Calculations on ordered In0.8Al0.2P0.2As0.8 (space group R3m) with PBEsol0 yield a computed bandgap energy of 1.59 eV.

With HISS, we obtain for ordered Sn0.8Ge0.2Te (space group I4) a computed bandgap energy of 0.83 eV.

Calculations on CuAgZnGeS4 (space group I-4) with HISS yield a computed bandgap energy of 2.25 eV.

With HSE12s, we obtain for La4Zn4Ge2InSn (space group Imm2) a computed bandgap energy of 0.00 eV.

With LDA, we obtain for Mn2ZrO6 (space group P-31m) (pressure: 7.5 GPa) (remark: not the ground state) a computed bandgap energy of 0.79 eV.

With HSE, we obtain for NaNdSe2 (space group R-3m) a computed bandgap energy of 2.49 eV.

With TASK, we obtain for P2Sb2S3 (space group R-3m) a computed bandgap energy of 0.00 eV.

Calculations on GaNi2Y2 (space group Immm) (biaxial ε_∥ = -1.5%, (001) plane) with PBEsol+DMFT yield a computed bandgap energy of 0.00 eV.

With HSE, we obtain for BiAlHg2O6 (space group R3) (with the lattice vectors of Cd2AlBiO6) a computed bandgap energy of 1.39 eV.

With HSE, we obtain for Fe2CaSi2 (space group I4/mmm) (uniaxially strained by -1% along [100]) a computed bandgap energy of 0.00 eV.

Calculations on Ni5Ta (space group F-43m) (uniaxially strained by +2.4% along [111]) with MVS yield a computed bandgap energy of 0.00 eV.

With GGA-PBEsol, we obtain for chalcopyrite zinc tin nitride (biaxial ε_∥ = -0.5%, (001) plane) a computed bandgap energy of 0.00 eV.

Calculations on CdSiPBi (space group I212121) with rMGGAC yield a computed bandgap energy of 0.54 eV.

With MS1, we obtain for Sn2SrBr5Cl (space group Cm) a computed bandgap energy of 2.78 eV.

Calculations on GaAlO3 (space group R3m) (at 1.5 GPa) with HSE06+D3(BJ) yield a computed bandgap energy of 4.39 eV. In experiments on GaAlO3 (alloy, R-3c), the band gap is 6.45 eV (film, XPS energy-loss onset).

Calculations on CaZnPtGe2 (space group I-4m2) with HSE12s+SOC yield a computed bandgap energy of 0.00 eV.